First-principles data

According to MACE-MPA-0 (machine-learned potential), AuAlO2 (R-3m) has a bulk modulus K of 165 GPa.
According to RPBE, face-centered cubic cobalt metal has a bulk modulus K of 187 GPa. Experiment gives Co (Fm-3m) a bulk modulus of 187 GPa (fcc).
According to SevenNet-0 (machine-learned potential), cubic strontium molybdenum trioxide (Pm-3m, #221) has a bulk modulus K of 154 GPa.
At the GFN1-xTB (tight binding) level, alpha-Sn (Fd-3m) shows a bulk modulus K of 59 GPa. As measured, it has a bulk modulus of 42.6 GPa (α (diamond cubic)).
According to PBEsol, NbO4W (Cmmm, #65) has a bulk modulus K of 277 GPa.
At the PET-OMat-S (machine-learned potential) level, Co2IrNiSi8 (R3m, #160) shows a bulk modulus K of 147 GPa.
According to SevenNet-l3i5 (machine-learned potential), N2TiV (Pmm2, #25) has a bulk modulus K of 283 GPa.
According to SevenNet-0 (machine-learned potential), ordered Ta0.5Nb0.5C (P-6, #174) has a bulk modulus K of 297 GPa.
According to PBE, CdMg2O4Zn (P4/mmm, #123) has a bulk modulus K of 146 GPa.
At the PBEsol level, CdRbSb (P4/nmm, #129) (in the KCdSb lattice) shows a bulk modulus K of 33 GPa.
At the PET-OMat-S (machine-learned potential) level, C3N3Ta5Ti (Imm2, #44) shows a bulk modulus K of 275 GPa.
At the MACE-MPA-0 (machine-learned potential) level, PdPtTe2 (P-3m1, #164) shows a bulk modulus K of 107 GPa.
At the PET-MAD-S 1.6 (machine-learned potential) level, HfIr2Si4Ti (Pm, #6) shows a bulk modulus K of 127 GPa.
At the PBEsol level, AgBr (F-43m) shows a bulk modulus K of 37 GPa. As measured, AgBr (rock salt, Fm-3m) has a bulk modulus of 40.6 GPa (298 K, adiabatic, ultrasonic pulse).
According to PET-OMAD-S (machine-learned potential), AgAu4 (C2/m, #12) has a bulk modulus K of 147 GPa.
According to PET-OMat-S (machine-learned potential), Ge2Se3Sn2Te3 (Cm, #8) has a bulk modulus K of 26 GPa.
At the rVV10 level, BN (Fm-3m) shows a bulk modulus K of 354 GPa. In experiments on BN (zinc blende, F-43m), the bulk modulus is 400 GPa (Brillouin scattering).
At the PBEsol level, CdHgZnTe3 (P3m1) shows a bulk modulus K of 43 GPa.
At the r²SCAN level, rock salt tantalum monocarbide shows a bulk modulus K of 340 GPa. Experimentally, it has a bulk modulus of 330 GPa (298 K, isothermal).
At the PET-MAD-S 1.6+D3(BJ) (machine-learned potential) level, InGa3S4 (P3m1) shows a bulk modulus K of 38 GPa.
According to PBEsol, GaAl2N3 (I-4m2) has a bulk modulus K of 198 GPa.
At the r²SCAN level, SnTa3 (Pm-3n, #223) shows a bulk modulus K of 191 GPa.
According to optB86b-vdW, Cu (Fm-3m) has a bulk modulus K of 151 GPa. Experimentally, it has a bulk modulus of 137.8 GPa.
According to MACE-MPA-0 (machine-learned potential), ordered PbGe0.5Sn0.5 (P-4m2, #115) has a bulk modulus K of 29 GPa.
According to rev-vdW-DF2, TaMoW2 (F-43m) has a bulk modulus K of 275 GPa.
At the PET-OMat-S (machine-learned potential) level, TiInN2 (P4/mmm) (on the lattice of HfTiN2) shows a bulk modulus K of 260 GPa.
According to PET-OMat-S+D3(BJ) (machine-learned potential), ordered Mg0.5Zn0.5Se (P3m1, #156) has a bulk modulus K of 55 GPa.
According to MACE-MPA-0+D3(BJ) (machine-learned potential), GaO3Y (P3m1, #156) has a bulk modulus K of 97 GPa.
According to bond-order (force field), Cd6Se5Te (R3, #146) has a bulk modulus K of 43 GPa.
At the PET-MAD-S 1.6 (machine-learned potential) level, AlB3N2P2 (Amm2, #38) shows a bulk modulus K of 164 GPa.
According to PET-MAD-S 1.6 (machine-learned potential), F3N3Sc4 (C2, #5) has a bulk modulus K of 131 GPa.
According to LDA, TiTaW2Mo4 (P4/mmm) has a bulk modulus K of 278 GPa.